Calculated properties

Within PET-OMat-S (machine-learned potential), CoNiGeSi (Pmc2₁, no. 26) is found to have a bulk modulus B of 161 GPa.
PdPt₃Ge₂Si₂ (Pm, no. 6) was studied in PET-MAD-S 1.6 (machine-learned potential), where its bulk modulus B equals 152 GPa.
Al₃P₂As (Cm, no. 8) was studied in SevenNet-0+D3(BJ) (machine-learned potential), where its bulk modulus B equals 89 GPa.
beta-mercury sulfide was studied in r²SCAN, where its bulk modulus B equals 58 GPa. In experiments on HgS (α (cinnabar), P3121), the bulk modulus is 19.4 GPa (298 K).
Within BLYP, zincblende zinc sulfide (F4̄3m, no. 216) (remark: doubtful: the differences between the cells may be largely numerical noise or rounding) is found to have a bulk modulus B of 47 GPa. Experiment gives it a bulk modulus of 77.1 GPa.
Si₃GeSn₂ (P3m1, no. 156) was studied in SevenNet-0 (machine-learned potential), where its bulk modulus B equals 52 GPa.
Within MACE-MPA-0+D3(BJ) (machine-learned potential), In2TeSe (R3m) is found to have a bulk modulus B of 21 GPa.
ordered Cd₀.₇₅Zn₀.₂₅Te₀.₇₅Se₀.₂₅ (R3m, no. 160) was studied in Stillinger-Weber (force field), where its bulk modulus B equals 48 GPa.
hafnium germanate (Pc, no. 7) was studied in MACE-MPA-0+D3(BJ) (machine-learned potential), where its bulk modulus B equals 191 GPa. In the lab, HfGeO4 (I41/a) shows a bulk modulus of 242 GPa (high-pressure angle-dispersive powder X-ray diffraction).
Within PET-MAD-S 1.6+D3(BJ) (machine-learned potential), Al4As3P (P-43m) is found to have a bulk modulus B of 72 GPa.
Within EAM (force field), Fe₂CoNi (Pmmm, no. 47) is found to have a bulk modulus B of 140 GPa.
LiAg₃Mg₂C₄O₁₂ (P1, no. 1) was studied in SevenNet-l3i5 (machine-learned potential), where its bulk modulus B equals 62 GPa.
ScAlGa₆O₁₂ (P1, no. 1) was studied in SevenNet-0 (machine-learned potential), where its bulk modulus B equals 149 GPa.
MgInAlO₄ (R3m, no. 160) was studied in SevenNet-l3i5 (machine-learned potential), where its bulk modulus B equals 151 GPa.
Within GFN1-xTB (tight binding), Si₂Ge₅C (P4̄2m, no. 111) is found to have a bulk modulus B of 85 GPa.
Ti₂Ru₂IrRhAl₂ (I4mm, no. 107) was studied in PBEsol, where its bulk modulus B equals 231 GPa.